First-principles data

In experiments on SnSb (rhombohedral, incommensurately modulated superlattice, R-3m), the Debye temperature is 208 K (calorimetric, specific heat). vdW-DF-C09 predicts that rock-salt tin antimonide [#225] has a transverse sound velocity vt of the polycrystalline aggregate of 1.993 km s⁻¹ and a Debye characteristic temperature from elastic data of 215.2 K.
PBEsol+D3(BJ) gives In4TeSeS2 [P1] (remark: doubtful: it includes the strain energy of another functional's geometry) a ΔE relative to the Cm ordered structure (50% unlike pairs) of -2.491 meV/atom.
PET-OMat-S (machine-learned potential) gives cubic Hf₆AlGaN [#216] a Voigt–Reuss–Hill shear modulus of 49.20 GPa, a Young's modulus E in the Hill approximation of 131.3 GPa, a c11 of 171.4 GPa, a c12 of 112.2 GPa, a c44 of 69.15 GPa and a Poisson's ratio (Hill) of 0.334.
DFT-PBEsol gives triclinic Lu₄Sc₂CoO₁₂ [#1] a formation enthalpy of -2.94 eV/atom.
SevenNet-l3i5 (machine-learned potential) gives monoclinic HfZr₂Ni₄As₄ [#6] an average volume per atom of 16.4 Å³ per atom.
PET-MAD-S 1.6 (machine-learned potential) gives orthorhombic KCaClBr₂ [#63] an average volume per atom of 30.8 Å³ per atom.
DFT-r2SCAN gives Sr2WTiO6 [C2/m] (-1.6% uniaxial strain along [100]) a density of states N(E) averaged over approximately EF ± 0.2 eV of 0.284 states/eV per atom, an energy relative to the unstrained structure of 2.562 meV/atom and a σ_uniaxial (tensile > 0) of -4.001 GPa.
DFT (LDA) predicts that trigonal Al₂B₆N₅P₃ [#156] has a theoretical bandgap energy of 0.20 eV.